Computed values

Re$_{3}$MoS$_{4}$Te$_{4}$ [R3m, rhombohedral], under biaxial strain of +3% in the (0001) plane / PBE / density of electronic states g(E) within roughly 0.4 eV on either side of the Fermi level: 0.270 states/eV per atom / strain energy: 14.88 meV per atom / average in-plane normal stress (+ tensile, − compressive): 3.453 GPa
α-yttrium, [11-20] axis strained by +1.5%, remaining dimensions unchanged / PBEsol / density of electronic states g(E) within roughly 0.2 eV on either side of the Fermi level: 1.937 states/eV per atom / average electron speed at the Fermi level: 2.624 10⁵ m/s / strain energy: 1.268 meV per atom / axial stress under uniaxial loading (tensile positive): 1.094 GPa
Li$_{4}$NCl [R-3m, rhombohedral] / HSE06@PBE / theoretical bandgap: 2.88 eV
Ti$_{3}$Hf$_{2}$N$_{5}$ [I4/mmm, tetragonal] / PET-MAD-S 1.6 (machine-learned potential) / cell volume per atom: 10.5 Å³/atom
SiGe [I-4m2] / r2SCAN / density of electronic states g(E) within roughly 0.2 eV on either side of the Fermi level: 0.339 states/eV per atom / average electron speed at the Fermi level: 13.59 10⁵ m/s
HgMnSe$_{2}$ [Cm, monoclinic], uniaxially strained by +2% along [001] / SevenNet-0+D3(BJ) (machine-learned potential) / cell volume per atom: 27.2 Å³/atom
AlCo$_{3}$YSi [P-6m2, hexagonal] / PBE / cell volume per atom: 14.2 Å³/atom
rubidium hexafluorobismuthate [R-3, rhombohedral] / PBEsol / minimum optical phonon frequency ω$_{min}$ at the Γ point (imaginary modes negative): 57.53 cm^-1 / average electronic part of the relative permittivity: 2.269 / n$_{avg}$ (long-wavelength limit, mean over directions): 1.506 / optical birefringence (extraordinary minus ordinary): 0.018
wurtzite AlN [P63mc], -0.75% uniaxial strain along [11-20] / PBEsol / average Poisson strain: 0.189 %
AgO$_{4}$I [I-42m, tetragonal] / r2SCAN+rVV10 / minimum optical phonon frequency ω$_{min}$ at the Γ point (imaginary modes negative): 82.69 cm^-1
Ag [Fm-3m] / PBE+rVV10L / C44: 47.28 GPa / Voigt-Reuss-Hill Poisson ratio ν$_{VRH}$: 0.362 / longitudinal wave velocity of the polycrystalline aggregate: 3.725 km/s / speed of sound (shear waves, polycrystal): 1.731 km/s / Debye temperature from elastic wave velocities: 224.1 K [measured: C44 = 46.1 GPa (A1, single crystal, 298 K, adiabatic), Poisson's ratio = 0.37 (polycrystal, 295 K), longitudinal speed of sound = 3.65 km/s (polycrystal, 295 K), transverse speed of sound = 1.6 km/s (0.99 fine), Debye temperature = 215 K (representative value)]
AgZnCoF6 [P-31c] / PBE+U / cell volume per atom: 12.8 Å³/atom
B2 RuSc [Pm-3m, cubic] / PBE (remark: without LO-TO splitting) / ω$_{max}$(Γ): 208 cm^-1
nickel(II) oxide [Fm-3m, cubic], under biaxial strain of +2.4% in the (001) plane / MACE-MPA-0 (machine-learned potential) (remark: not the ground state) / strain energy: 12.78 meV per atom / average in-plane normal stress (+ tensile, − compressive): 8.625 GPa
CoNiGeSi [Pmm2] / rev-vdW-DF2 (remark: doubtful: it relaxed to a cell whose proportions differ from the given one's by over 8%) / density of electronic states g(E) within roughly 0.2 eV on either side of the Fermi level: 0.562 states/eV per atom / average electron speed at the Fermi level: 3.118 10⁵ m/s
AlInCu$_{2}$O$_{4}$ [P2/m, monoclinic], under biaxial strain of -1.6% in the (001) plane / PBE / cell volume per atom: 11.9 Å³/atom
Ta$_{3}$Cr$_{2}$NbC$_{6}$ [P3, trigonal] / SevenNet-0 (machine-learned potential) / bulk modulus B: 219 GPa
TiZr$_{3}$O$_{8}$ [P-43m, cubic] / PBEsol / static ε$_{r}$: 31.1
Nb$_{2}$TaHfN$_{4}$ [P-6m2, hexagonal], ordered P-6m2 structure with 40% unlike-atom pairs / PBEsol / density of electronic states g(E) within roughly 0.4 eV on either side of the Fermi level: 0.245 states/eV per atom
thallium iron oxide TlFeO3 [R-3c, No. 167], no spin / PBE / cell volume per atom: 10.8 Å³/atom [measured: TlFeO3 (Pnma): volume = 11.28 Å³/atom (diffraction)]
lithium manganese(III) oxide [P2/c, monoclinic], pressurized to 6 GPa / PBE / a-axis length: 2.780 Å / b lattice parameter: 5.659 Å / unit-cell edge length c: 5.307 Å / theoretical density: 4.386 g cm⁻³ / average nearest-neighbor distance: 1.935 Å / minimum first-shell distance around Li: 2.011 Å [measured: LiMnO2 (orthorhombic, Pmmn) at ambient pressure: density = 4.2 g/cm³]
NiPd [P-6m2] / LAK / magnetization M: 0.60 μ_B/atom
Bi$_{2}$SbGaTe$_{6}$ [Cm, monoclinic], +1.5% (100) biaxial strain, out-of-plane dimension fixed / r2SCAN+rVV10 (remark: doubtful) / density of electronic states g(E) within roughly 0.2 eV on either side of the Fermi level: 0.070 states/eV per atom
NiPtSi$_{4}$ [R-3m, rhombohedral] / PET-OMat-S (machine-learned potential) / bulk modulus B: 136 GPa